[r2SCAN] Na2CuP in Cmcm, No. 63: high-frequency dielectric constant ε∞ (r2SCAN) = 8.79
[r2SCAN] Cs2AgNbS4 in Fddd, No. 70: high-frequency dielectric constant ε∞ (r2SCAN) = 4.13
[r2SCAN] Ga6Al2S9 in P3m1, No. 156: high-frequency dielectric constant ε∞ (r2SCAN) = 5.65
[r2SCAN] BaAl2Se2S2 in C2, No. 5: high-frequency dielectric constant ε∞ (r2SCAN) = 4.38
[r2SCAN] Li2GeO3 in Cmc21, No. 36: high-frequency dielectric constant ε∞ (r2SCAN) = 2.86
[r2SCAN] Sr3TeS2 in C2/m, No. 12: high-frequency dielectric constant ε∞ (r2SCAN) = 4.70
[r2SCAN] Ba2Cd(BO3)2 in R-3m, No. 166: high-frequency dielectric constant ε∞ (r2SCAN) = 3.41
[r2SCAN] Ba3Si4H2 in P42/mnm: high-frequency dielectric constant ε∞ (r2SCAN) = 9.31
[r2SCAN] CsMgCl3 in P63/mmc: high-frequency dielectric constant ε∞ (r2SCAN) = 2.68
[r2SCAN] RbLiSi2O5 in P21: high-frequency dielectric constant ε∞ (r2SCAN) = 2.45
[r2SCAN] β-LiAsSe2: high-frequency dielectric constant ε∞ (r2SCAN) = 9.46
[r2SCAN] Ge2SeS in Pmn21, No. 31: high-frequency dielectric constant ε∞ (r2SCAN) = 11.73
[r2SCAN] Na2AgAs in Cmcm, No. 63: high-frequency dielectric constant ε∞ (r2SCAN) = 9.65
[r2SCAN] BeCN2 in Pna21: high-frequency dielectric constant ε∞ (r2SCAN) = 4.55
[r2SCAN] LiSrScF6 in C2: high-frequency dielectric constant ε∞ (r2SCAN) = 2.16
[r2SCAN] CsAsO3 in C2221, No. 20: high-frequency dielectric constant ε∞ (r2SCAN) = 2.55
[r2SCAN] KCdAs in P63/mmc: high-frequency dielectric constant ε∞ (r2SCAN) = 11.59
[r2SCAN] gamma-TeO2: high-frequency dielectric constant ε∞ (r2SCAN) = 4.30; vs experiment: TeO2 (alpha, tetragonal paratellurite, P41212): electronic permittivity 5.38 (single crystal, along c, 300 K, FT-IR reflectance)
[r2SCAN] Na2UO4 in Cmmm, No. 65: high-frequency dielectric constant ε∞ (r2SCAN) = 3.08
[r2SCAN] ferroelectric KDP (KH2PO4): high-frequency dielectric constant ε∞ (r2SCAN) = 2.28; vs experiment: KH2PO4 (I-42d): electronic permittivity 2.16 (single crystal, at 500 nm, along c, square of index near 500 nm, not long-wavelength limit)
[r2SCAN] K2Cd(N3)4 in C2/m, No. 12: high-frequency dielectric constant ε∞ (r2SCAN) = 2.65
[r2SCAN] BaSrNF in R3m, No. 160: high-frequency dielectric constant ε∞ (r2SCAN) = 4.67
[r2SCAN] Mg2SiS4 in I-42m, No. 121: high-frequency dielectric constant ε∞ (r2SCAN) = 3.90
[r2SCAN] Rb3KNa2P2 in P-4m2, No. 115: high-frequency dielectric constant ε∞ (r2SCAN) = 5.71